Calculated properties

At the HSEsol level, Zr₃AlN in #63 ((010)-plane biaxial strain: -0.8%) shows a calculated bandgap energy of 0.00 eV.
According to MACE-MPA-0 (machine-learned potential), RbBr₃ in #166 has a V/N of 53.3 Å³/atom.
According to r²SCAN+D3(BJ), Al₅P₂As₂Sb in #5 has a calculated bandgap energy of 1.64 eV.
At the LDA level, CdI2-type SnSe₂ (remark: doubtful: it relaxed to a cell whose proportions differ from the given one's by over 8%) shows a Debye temperature from elastic constants of 205.8 K. Measurements on it find a Debye temperature of 180 K (1T, CdI2-type, powder, calorimetric, low-temperature heat capacity).
According to PBEsol, CePt in #221 has a bulk modulus of 110 GPa.
At the MS-PBEl level, Zr3Te2 in I4/mmm (+3% biaxial strain in the (001) plane, other dimensions held) shows a N(E) within ~0.2 eV of EF of 0.506 states/eV per atom.
According to r²SCAN+D3(BJ), A7 P in #166 (uniaxial strain ∥ [11̄00]: -0.5%) has a lattice constant a of 3.428 Å, a lattice constant c of 9.051 Å, a mass density of 3.338 g/cm3, a nearest-neighbor distance averaged over all atoms of 2.278 Å, a minimum first-shell distance around P of 2.278 Å and a maximum first-shell P–neighbour separation r_max of 2.289 Å. When unstrained P (white (cubic), I-43m) is measured, the density is 1.83 g/cm³.
At the HSE06 level, KTlInTiCl₆ in #146 shows a highest spin magnetic moment among all atomic sites of 0.880 μB.
At the HSE06 level, Ba₂TiSnO₆ in #123 (ordered, space group P4/mmm, 33% unlike pairs) shows a ΔE relative to the Fm3̄m configuration of 11.46 meV per atom.
At the r2SCAN level, Mg₂ScBiO₆ in #146 shows a VRH shear modulus G of 85.90 GPa, a Hill Young's modulus EH of 217.2 GPa, a second-order elastic constant C11 of 278.1 GPa, a second-order elastic constant C12 of 111.9 GPa and a second-order elastic constant C13 of 91.31 GPa.
At the r2SCAN level, SnGeSSe in P2/m shows an E_f of -0.25 eV/atom.
According to PBEsol, Nb₂MnSe₄ in #12 (ferromagnetic (001) sheets with alternating magnetization) has a magnetization M of 0.00 μB per atom.